Computed values

tetragonal V2KS2O [P4/mmm], ε_biax = +0.8% in the (001) plane by r2SCAN meta-GGA => net magnetization 0.00 μB per atom
cubic Ru11Si5 [Pm-3m] by optB88-vdW => net magnetization 0.14 μB per atom
rhombohedral Co3Sr [R-3m], in the unit cell of SrCu3 by HSE06 hybrid DFT => net magnetization 1.29 μB per atom
hexagonal SnFe3 [P63/mmc], ↑↑ spin arrangement by DFT (PBEsol) => net magnetization 1.64 μB per atom; vs expt.: SnFe3 (P63/mmc): saturation moment per atom 1.7 μB (single crystal, 2 K, SQUID magnetometry)
cubic Ir3Fe [Pm-3m] by DFT (PBEsol) => net magnetization 0.00 μB per atom
GdSb2O4Cl [P4/mmm] by r2SCAN meta-GGA => net magnetization 0.88 μB per atom
cubic RuTi3 [Fm-3m], pressure: 10 GPa by DFT (PBEsol) => net magnetization 0.00 μB per atom
rhombohedral FeInB2O6 [R-3], ↑↑ spin arrangement by TASK => net magnetization 0.50 μB per atom